Calculated properties

tetragonal MnCoHfSi2 (space group #119) by GGA-PBEsol (remark: without LO-TO splitting) => highest Γ-point phonon frequency 485 cm^-1
B2 W0.5Mo0.5 (space group #221), biaxially strained by -1% in the (001) plane by EAM (force field) (remark: without LO-TO splitting) => highest Γ-point phonon frequency 204 cm^-1
tetragonal MgHgGe2P4 (space group #82) by PET-OMAD-S (machine-learned potential) (remark: without LO-TO splitting) => highest Γ-point phonon frequency 377 cm^-1
NaGeBi (space group P63mc) by PET-OMat-S (machine-learned potential) (remark: without LO-TO splitting) => highest Γ-point phonon frequency 192 cm^-1
trigonal tin diselenide (space group #164), keeping the SnS2 lattice by rev-vdW-DF2 (remark: without LO-TO splitting) => highest Γ-point phonon frequency 257 cm^-1
tetragonal MoCo2Ni (space group #139) by MACE-MPA-0 (machine-learned potential) (remark: without LO-TO splitting) => highest Γ-point phonon frequency 211 cm^-1
trigonal Mn2Rh3Ge (space group #164) by SevenNet-0 (machine-learned potential) (remark: without LO-TO splitting) => highest Γ-point phonon frequency 229 cm^-1
scheelite-type CaMoO4 (space group I41/a), +2% biaxial strain in the (001) plane by GGA-PBEsol (remark: without LO-TO splitting) => highest Γ-point phonon frequency 868 cm^-1; vs measured: unstrained CaMoO4 (I41/a): highest zone-centre phonon = 879 cm⁻¹ (spontaneous Raman)
C2F6Hg2O6S2 (space group P-1) by rVV10 (remark: without LO-TO splitting) => highest Γ-point phonon frequency 1174 cm^-1
cubic NiIn4 (space group #229) by HSEsol (remark: without LO-TO splitting) => highest Γ-point phonon frequency 224 cm^-1
LaCu2BiO2Se2 (space group Cmm2) by SevenNet-0 (machine-learned potential) (remark: without LO-TO splitting) => highest Γ-point phonon frequency 464 cm^-1
trigonal Rb2AgCoCl6 (space group #164) by LDA (remark: without LO-TO splitting) => highest Γ-point phonon frequency 345 cm^-1
K2In2S3Te (space group C2) by GGA-PBEsol (remark: without LO-TO splitting) => highest Γ-point phonon frequency 333 cm^-1
tetragonal CrV2CN2 (space group #139) by GGA-PBEsol (remark: not the ground state; without LO-TO splitting) => highest Γ-point phonon frequency 731 cm^-1
Co5GaAl4 (space group P4/mmm) by HSE (remark: without LO-TO splitting) => highest Γ-point phonon frequency 450 cm^-1
Sc4C (space group Cmce) by SevenNet-0 (machine-learned potential) (remark: without LO-TO splitting) => highest Γ-point phonon frequency 540 cm^-1
tetragonal SrCu2GeTe4 (space group #121) by SevenNet-l3i5 (machine-learned potential) (remark: without LO-TO splitting) => highest Γ-point phonon frequency 204 cm^-1
monoclinic HfSnS3Se (space group #6) by vdW-DF2 (remark: doubtful: this method may have relaxed the cell to another structure than the given one; without LO-TO splitting) => highest Γ-point phonon frequency 308 cm^-1
hexagonal Na3Sr3Sb2Bi (space group #189) by r²SCAN (remark: without LO-TO splitting) => highest Γ-point phonon frequency 198 cm^-1
tetragonal KIn3As2Se2 (space group #115) by SG4 (remark: without LO-TO splitting) => highest Γ-point phonon frequency 226 cm^-1
trigonal Nb2Ti4Mo3 (space group #164) by SevenNet-0 (machine-learned potential) (remark: doubtful: it relaxed to a cell whose proportions differ from the given one's by over 8%; without LO-TO splitting) => highest Γ-point phonon frequency 211 cm^-1
trigonal NiCo2Pd (space group #156) by PET-OMat-S (machine-learned potential) (remark: without LO-TO splitting) => highest Γ-point phonon frequency 289 cm^-1
tetragonal Sc4ZrAg5 (space group #123) by GGA-PBEsol (remark: without LO-TO splitting) => highest Γ-point phonon frequency 218 cm^-1
hexagonal TiCoGe (space group #194) by r²SCAN (remark: without LO-TO splitting) => highest Γ-point phonon frequency 354 cm^-1
tetragonal Co4PtNi4 (space group #139) by SevenNet-l3i5 (machine-learned potential) (remark: without LO-TO splitting) => highest Γ-point phonon frequency 331 cm^-1
orthorhombic K2Rb2TeSe (space group #74) by MACE-MPA-0 (machine-learned potential) (remark: without LO-TO splitting) => highest Γ-point phonon frequency 129 cm^-1
LaYO2Te (space group I4mm) by GGA-PBEsol (remark: without LO-TO splitting) => highest Γ-point phonon frequency 466 cm^-1
orthorhombic Mg3NbN3 (space group #63) by r²SCAN (remark: without LO-TO splitting) => highest Γ-point phonon frequency 834 cm^-1
cubic americium dioxide (space group #225), biaxially strained by +1.5% in the (001) plane by GGA-PBEsol (remark: without LO-TO splitting) => highest Γ-point phonon frequency 447 cm^-1
HfV2N2 (space group Immm) by GGA-PBEsol (remark: without LO-TO splitting) => highest Γ-point phonon frequency 681 cm^-1
tetragonal In3PAs2 (space group #123) by MACE-MPA-0 (machine-learned potential) (remark: without LO-TO splitting) => highest Γ-point phonon frequency 143 cm^-1
monoclinic ordered Ge0.75Si0.25 (space group #11), biaxially strained by -2% in the (001) plane by r²SCAN (remark: without LO-TO splitting) => highest Γ-point phonon frequency 493 cm^-1